| Crystal | Symmetry | Theory | Remark | Result | measured |
|---|---|---|---|---|---|
| NaSb₃O₈ | #3 | DFT-r2SCAN | - | total magnetic moment per atom 0.0 Bohr magnetons per atom | - |
| TmIr₃B₄ | #176 | DFT-PBE | 4f levels left out | calculated band gap E_g 0.0 eV | - |
| Cs₂TlTaS₄ | #18 | r2SCAN+rVV10 | - | total magnetic moment per atom 0.0 Bohr magnetons per atom | - |
| Nd₂SnS₅ | #55 | DFT-HSE06 | 4f levels left out | calculated band gap E_g 0.6 eV | - |
| GdPd₂Cd₆ | #148 | DFT-PBE | - | V/N 21 Å³/atom | - |
| VBrCl | #109 | r2SCAN+U | - | largest local moment 2.51 μ_B; magnetic polarization J 0.00 T; FM stabilisation energy against the most favourable competing order -15 meV per magnetic atom | - |
| CrV₃O₈ | #8 | r2SCAN+U | - | V/N 10 Å³/atom | - |
| HfMo₅Si₄ | #38 | DFT-PBE | - | density ρ 8.52 g/cc; energy relative to the most stable decomposition products 159 meV per atom; E_coh 5.97 eV atom⁻¹; density of states at the Fermi level 0.69 per eV per atom | - |
| PrZn₃As₃ | #194 | DFT-r2SCAN | - | density ρ 6.00 g/cc; energy relative to the most stable decomposition products -14 meV per atom | - |
| LuThAu | #62 | DFT-r2SCAN | - | V/N 26 Å³/atom | - |
| WFe₃B₂ | #191 | DFT-PBE | - | density ρ 10.61 g/cc; energy relative to the most stable decomposition products 166 meV per atom; E_coh 6.12 eV atom⁻¹; density of states at the Fermi level 0.55 per eV per atom | - |
| cobalt dioxide | #60 | DFT-r2SCAN | - | K_0 264 GPa | - |
| CsCuSe4 | P21 | DD-r2SCANH with spin-orbit coupling | - | calculated band gap E_g 2.1 eV | - |
| CoRuO₄ | #65 | r2SCAN linear response | - | Weiss constant θ from linear-response J_ij -59 K | - |
| Ba3MoO6 | R-3 | DFT-HSE06 | - | V/N 17 Å³/atom | - |
| KSrCoF6 | P-1 | r2SCAN+U | - | V/N 13 Å³/atom | - |
| Ag3SI | R3 | DFT-HSE06 | - | calculated band gap E_g 1.5 eV | Ag3SI (β, Pm-3m): optical gap = 1.11 eV (298 K, annealed, photoacoustic spectroscopy) |
| tetragonal lanthanum niobate | - | DFT-r2SCAN | - | V/N 14 Å³/atom | LaNbO4 (C2/c): volume = 13.85 Å³/atom (diffraction) |
| vanadium tetraphosphide | #15 | DFT-r2SCAN | - | total magnetic moment per atom 0.0 Bohr magnetons per atom | - |
| orthorhombic palladium disulfide | - | r2SCAN+rVV10 | - | density ρ 4.95 g/cc; energy relative to the most stable decomposition products -30 meV per atom; E_coh 3.88 eV atom⁻¹ | density = 4.75 g/cm³ |
| K₆Lu₅VO₁₂ | #164 | r2SCAN+U | the magnetic order is undecided | total magnetic moment per atom 0.1 Bohr magnetons per atom | - |
| MoRe₃P₂ | #31 | DFT-r2SCAN | - | density ρ 14.37 g/cc; energy relative to the most stable decomposition products 73 meV per atom; E_coh 6.15 eV atom⁻¹; density of states at the Fermi level 0.47 per eV per atom | - |
| potassium hexafluorotantalate | #148 | DFT-HSE06 | - | total magnetic moment per atom 0.0 Bohr magnetons per atom | - |
| Ca₃Al₂P₄ | #15 | r2SCAN+rVV10 | - | total magnetic moment per atom 0.0 Bohr magnetons per atom | - |